First-principles data

With rVV10, we obtain for Sn3TeSe5 in R3 (+1.5% biaxial strain in the (0001) plane) a mean atomic volume of 28.3 Å³ per atom.
Calculations on AgCuF6 in R-3 (-1.2% biaxial strain in the (11-20) plane) with SevenNet-0 (machine-learned potential) yield a mean atomic volume of 14.5 Å³ per atom.
With TM, we obtain for HfCoCuSi2 in I-4m2 a mean atomic volume of 13.4 Å³ per atom.
With PET-OMat-S (machine-learned potential), we obtain for GdCuMnGe2 in I-4m2 a mean atomic volume of 17.6 Å³ per atom.
Calculations on K2Na2TiTe4 in C222, orthorhombic (biaxial ε∥ = -1%, (100) plane) with DFT-PBEsol yield a mean atomic volume of 38.5 Å³ per atom.
With DFT (LDA), we obtain for Li3PTe4 in P-43m a mean atomic volume of 35.2 Å³ per atom.
Calculations on AlP in P42/mnm, tetragonal (-3% uniaxial deformation along [001]) with PET-OMAD-S (machine-learned potential) yield a mean atomic volume of 21.2 Å³ per atom.
Calculations on LaIr2B2 in Fddd, orthorhombic with HISS yield a mean atomic volume of 15.1 Å³ per atom.
Calculations on BaCa3ZnAg in Imm2, orthorhombic with DFT-PBEsol yield a mean atomic volume of 31.6 Å³ per atom.
With hybrid DFT (HSE06), we obtain for GaIn4As3P2 in R3m, rhombohedral a mean atomic volume of 26.3 Å³ per atom.
With PET-MAD-S 1.6 (machine-learned potential), we obtain for RbKAg2Se2 in P4mm, tetragonal a mean atomic volume of 27.4 Å³ per atom.
With DFT-PBEsol, we obtain for Hf2TiSiO8 in I-4m2, tetragonal a mean atomic volume of 11.4 Å³ per atom.
Calculations on VB in I41/amd, tetragonal with MACE-MPA-0 (machine-learned potential) yield a mean atomic volume of 9.1 Å³ per atom. As measured, VB (Cmcm) has a volume of 9.43 Å³/atom (diffraction).
With r²SCAN+rVV10, we obtain for Cu2In in C2/c, monoclinic a mean atomic volume of 14.6 Å³ per atom.
Calculations on Na2GeBr3Cl in Amm2, orthorhombic with DFT (LDA) yield a mean atomic volume of 25.7 Å³ per atom.
With N12, we obtain for In3Al3NP5 in P3m1, trigonal (external pressure of 3 GPa) a mean atomic volume of 20.0 Å³ per atom.
Calculations on LiAg2SbS4 in I-4, tetragonal (+1% uniaxial deformation along [110]) with PET-OMat-S (machine-learned potential) yield a mean atomic volume of 23.9 Å³ per atom.
With DFT-PBEsol, we obtain for Pd4ZnCuAl2 in Cmmm, orthorhombic a mean atomic volume of 13.6 Å³ per atom.
Calculations on MgHg3Te4 in I-42m with DFT (r2SCAN) yield a mean atomic volume of 35.1 Å³ per atom.
Calculations on NaPS2 in C2/c, monoclinic with PET-MAD-S 1.6 (machine-learned potential) yield a mean atomic volume of 21.8 Å³ per atom.
With PET-OMat-S+D3(BJ) (machine-learned potential), we obtain for Ga3AlSb4 in Pm a mean atomic volume of 28.9 Å³ per atom.
Calculations on Hg5SSeTe3 in R3m, rhombohedral (+2% uniaxial deformation along [0001]) with DFT (LDA) yield a mean atomic volume of 31.1 Å³ per atom.
Calculations on BeAg2TiS4 in I-42m with hybrid DFT (HSE06) yield a mean atomic volume of 20.3 Å³ per atom.
With DFT (LDA), we obtain for GaAlO3 in R-3, rhombohedral a mean atomic volume of 8.8 Å³ per atom.
With CHGNet 0.3.0+D3(BJ) (machine-learned potential), we obtain for MgBe5S2Te4 in P3m1, trigonal (+1.5% uniaxial deformation along [0001]) a mean atomic volume of 20.5 Å³ per atom.
Calculations on ZnO in I4/m, tetragonal with DFT (r2SCAN) yield a mean atomic volume of 14.0 Å³ per atom. In the lab, ZnO (P63mc) shows a volume of 11.80 Å³/atom (diffraction).
With DFT (r2SCAN), we obtain for CaTa2O6 in C2/m, monoclinic a mean atomic volume of 13.7 Å³ per atom. In experiments on CaTa2O6 (Pnma), the volume is 12.41 Å³/atom (diffraction).
Calculations on Y2SeS in R3m, rhombohedral with r²SCAN+rVV10 yield a mean atomic volume of 22.5 Å³ per atom.
Calculations on LiCaZn4Ga2Al2 in C222, orthorhombic with DFT (r2SCAN) yield a mean atomic volume of 18.2 Å³ per atom.
With DFT-PBEsol, we obtain for ZrNb2CN2 in I4mm a mean atomic volume of 11.2 Å³ per atom.
With PET-OMAD-S (machine-learned potential), we obtain for SrIrGe2 in R-3m, rhombohedral (biaxial ε∥ = +2.25%, (0001) plane) a mean atomic volume of 21.3 Å³ per atom.
Calculations on LiScSn2O6 in R3, rhombohedral (-1.2% uniaxial deformation along [0001]) with hybrid DFT (HSE06) yield a mean atomic volume of 11.4 Å³ per atom.